Simulation summary

HSE06+D3 gives columbite calcium metaniobate a ΔH$_f$ of -2.97 eV per atom. Measurements on it find a formation enthalpy of -2664 kJ/mol (powder, 298.15 K).
r2SCAN, corrected for spin-orbit coupling predicts that A15 V3Ir in Pm-3n has a ΔH$_f$ of -0.57 eV per atom.
vdW-DF3-opt2 gives SnVRh$_2$ in I4/mmm a mean atomic volume of 15.1 Å3/atom. As measured, it has a volume of 15.04 Å³/atom (diffraction).
PBE0 predicts that CdSmCsSe$_3$ in Cmcm (cell and ions relaxed in r2SCAN+rVV10) (remark: 4f levels left out) has a theoretical energy band gap of 3.70 eV. In experiments on it, the band gap is 2.45 eV (single crystal, (001) face).
LAK gives TiN (titanium nitride) a G (polycrystalline average) of 196 GPa, a Young's modulus (isotropic average) of 479 GPa, an isotropic Poisson's ratio of 0.223, a c$_{11}$ of 602 GPa, a c$_{12}$ of 131 GPa and a c$_{13}$ of 131 GPa. As measured, it has a shear modulus of 210 GPa (polycrystal, 298 K), a Young's modulus of 440 GPa, a Poisson's ratio of 0.22 (ceramic), a C11 of 625 GPa (cubic) and a C12 of 165 GPa (cubic).
B3LYP gives tetragonal perovskite barium titanate (single point on the r2SCAN geometry) a theoretical minimum direct energy gap of 4.06 eV. In the lab, it shows a smallest direct gap of 3.05 eV (298 K, optical absorption).
LDA predicts that TbIG (terbium iron garnet) (remark: 4f levels left out) has a theoretical energy band gap of 0.08 eV.
r2SCANh predicts that Cu$_2$CsI$_3$ in Cmcm (cell and ions relaxed in r2SCAN+rVV10) has a theoretical energy band gap of 3.15 eV.
PBEsol gives CsCl-type thallium bromide a G (polycrystalline average) of 11.1 GPa, a Young's modulus (isotropic average) of 29.2 GPa, an isotropic Poisson's ratio of 0.320, a c$_{11}$ of 43.5 GPa, a c$_{12}$ of 18.8 GPa and a c$_{13}$ of 18.8 GPa. In the lab, it shows a shear modulus of 8.96 GPa (CsCl type, single crystal, 298 K, Hill average of single-crystal constants, ultrasonic pulse), a Young's modulus of 24 GPa, a Poisson's ratio of 0.33, a C11 of 37.6 GPa (cubic, single crystal, 298 K) and a C12 of 14.58 GPa (cubic, single crystal, 298 K).
PBE+D3 gives NaAlGe in P4/nmm a ΔH$_f$ of -0.21 eV per atom.
rVV10 predicts that A15 trimolybdenum silicide in Pm-3n has a G (polycrystalline average) of 128 GPa, a Young's modulus (isotropic average) of 325 GPa, an isotropic Poisson's ratio of 0.276, a c$_{11}$ of 457 GPa, a c$_{12}$ of 134 GPa and a c$_{13}$ of 134 GPa. Experiment gives Mo3Si (Pm-3n) a Young's modulus of 304.11 GPa and a C11 of 505 GPa (single crystal, nanoindentation).
revPBE predicts that GaHfNi$_2$ in Fm-3m has a mean atomic volume of 14.4 Å3/atom. In experiments on GaHfNi2 (Fm-3m), the volume is 13.81 Å³/atom (diffraction).
AM05 gives kagome Sn$_2$Fe$_3$ a spin moment at the Fe site of 2.05 Bohr magnetons. As measured, it has an ordered moment of 2.02 μB (rhombohedral, for Fe, 4.2 K).
BEEF-vdW predicts that rock-salt barium selenide in Fm-3m has a ΔH$_f$ of -2.15 eV per atom. In experiments on it, the formation enthalpy is -89 kcal/mol, or -1.93 eV/atom (298.15 K).
HSE06+D3 gives B1 silver bromide a Debye temperature of 154 K. As measured, it has a Debye temperature of 144 K (298 K, calorimetric, room temperature fit).
LAK gives rock-salt potassium hydride a theoretical energy band gap of 3.95 eV.
vdW-DF3-opt2 gives PbHfO3 in Pbam a lattice parameter a of 5.852 angstrom, a b lattice parameter of 11.744 angstrom and a c of 8.194 angstrom. Measurements on it find a = 5.84, b = 11.706, c = 8.175 Å (diffraction, on the paper's own axes).
r2SCAN gives Mg3Sb2 in P-3m1 a ΔH$_f$ of -0.50 eV per atom. As measured, Mg3Sb2 (P-3m1) has a formation enthalpy of -68 kcal/mol.
PBE+D3 gives Mn$_2$CaO$_4$ marokite a spin moment at the Mn site of 3.01 Bohr magnetons. Experiment gives it an ordered moment of 3.6 μB (orthorhombic, for Mn, 4.2 K).
vdW-DF-cx predicts that sursassite (Mn$_2$Al$_3$Si$_3$O$_{14}$H$_3$) (remark: in its own antiferromagnetic order) has a magnetization M of 0.00 Bohr magnetons per atom.
PBEsol predicts that NaCaB5O6(OH)6·5H2O in P-1 has a ΔH$_f$ of -1.72 eV per atom.
LAK predicts that VMoO$_5$ (vanadyl molybdate) in P4/n has a spin moment at the V site of 0.66 Bohr magnetons. When it is measured, the ordered moment is 0.41 μB (for V, 2 K, neutron powder diffraction).
r2SCAN0 predicts that trigonal selenium in P3$_2$21 has an optical dielectric constant of 5.64. As measured, it has an electronic permittivity of 11.6 (gray (trigonal), along c, high frequency).
r2SCAN predicts that CdCs$_2$Ge$_3$Se$_8$ in P2$_1$2$_1$2$_1$ has a lattice parameter a of 7.804 angstrom, a b lattice parameter of 13.164 angstrom and a c of 18.044 angstrom. When it is measured, a = 7.705, b = 12.682, c = 17.821 Å (293 K, diffraction, on the paper's own axes).